formula  space group  system  functional  remark  result  lab value
orthorhombic GeSe  -  uniaxially strained by +0.75% along [010]  r2SCAN+rVV10  doubtful  hole effective mass (harmonic mean over directions) 1.256 m_0  -
Co3Au2AgPb2  Amm2  -  DFT-PBEsol  -  net magnetic moment μ 0.61 Bohr magnetons per atom  -
Ag2SnSSe2  Cmc21  -  DFT-r2SCAN  doubtful: the gap is so narrow that the bands may be inverted  electron effective mass 0.06 m_0  -
ordered BBr1.5I1.5  Pm  at a pressure of 4 GPa  HSE06+D3  -  a-axis lattice constant 6.247 angstrom; lattice constant b 6.418 angstrom; c lattice constant 6.375 angstrom; ρ_calc 4.782 g/cc; average nearest-neighbour interatomic distance 1.962 angstrom; shortest I–X distance (X in the first shell) 2.084 angstrom  -
HfNiCuAl  P-3m1  -  DFT-HSE06  -  calculated bandgap energy 0.00 eV  -
In7GaAs4Bi4  Pm  -  DFT-r2SCAN  -  volume 32.5 Å³/atom  -
alpha-USi2  -  -  DFT-PBEsol  -  density of states within about 0.2 eV of the Fermi energy 1.690 states/eV per atom  -
C17H15NO4  P1  -2% biaxial strain in the (001) plane  PET-MAD-S 1.6+D3(BJ) (machine-learned potential)  -  volume 9.3 Å³/atom  unstrained C17H15NO4 (P1): volume = 10.02 Å³/atom (293 K, diffraction)
AlTeS  P21/c  shear strain of +4.5% between the [010] and [001] directions  DFT-r2SCAN  -  average nearest-neighbour interatomic distance 2.482 angstrom; shortest S–X distance (X in the first shell) 2.408 angstrom; maximum first-shell S–neighbour separation r_max 2.428 angstrom  -
CS2  P42/mnm  -  DD-RSH-CAM  -  calculated Eg (direct) 5.879 eV  -
K2Sn4SeS7  P1  +2% biaxial strain in the (010) plane  DFT-PBEsol  -  volume 29.9 Å³/atom  -
NpCuNO  P4/nmm  -  PBEsol+SOC  -  net magnetic moment μ 0.66 Bohr magnetons per atom  -
Ga4AlBAs6  P3m1  constrained to the Ga4AlBP6 lattice  evGW@r2SCAN  -  calculated Eg (direct) 1.131 eV  -
Mo2RuCo  P4/mmm  -  vdW-DF-cx  -  calculated bandgap energy 0.00 eV  -
LuAu2O4  I41/a  -  DFT-PBEsol  -  formation enthalpy -1.36 eV per atom  -
ZrCrIr6  P4/mmm  -  PBEsol+DMFT  -  max. long-lived d moment (PM state) 0.736 μB; maximum equal-time d-shell moment 2.184 μB; QP mass enhancement 1.259  -
Pd2CoNiSb8  P-1  under biaxial strain of -0.75% in the (001) plane  DFT-PBEsol  -  density of states within about 0.4 eV of the Fermi energy 0.451 states/eV per atom; E(ε) − E(0) 1.506 meV atom⁻¹; mean in-plane stress σ∥ (positive = tensile) -1.593 GPa  -
Y2SnN  P63/mmc  -  DFT-HSE06  -  density of states within about 0.2 eV of the Fermi energy 0.246 states/eV per atom  -
ordered Ta0.75Nb0.25  Cmcm  -  DFT-r2SCAN  -  density of states within about 0.2 eV of the Fermi energy 1.252 states/eV per atom  -
S  P-1  -  r2SCAN+D3(BJ)  -  a-axis lattice constant 5.414 angstrom; lattice constant b 9.736 angstrom; c lattice constant 14.44 angstrom; ρ_calc 2.039 g/cc; average nearest-neighbour interatomic distance 2.047 angstrom; shortest S–X distance (X in the first shell) 2.042 angstrom  S (octahedral (orthorhombic), Fddd): density = 2.07 g/cm³ (273 K)
Au6InSn  Cmmm  -  DFT (LDA)  doubtful: it includes the strain energy of another functional's geometry  energy per atom referenced to the I4/mmm atomic arrangement 2.784 meV atom⁻¹  -
Hf6VCrMn8  I4/mmm  constrained to the Ti6VCrMn8 lattice  DFT-r2SCAN  doubtful  calculated bandgap energy 0.00 eV  -
MnFe2CoNi2  Pmmm  on the lattice of MnFe2PtNi2  DFT-r2SCAN  -  density of states within about 0.2 eV of the Fermi energy 0.888 states/eV per atom; spin polarisation of the electronic states near the Fermi level -65.77 %; largest single-site spin moment (m_max) 3.679 μB  -
ZrPt6Ag  Cmmm  Cmmm order  EAM (force field)  -  isotropic aggregate VS 1.308 km s⁻¹; θD from the mean sound velocity 175.2 K  -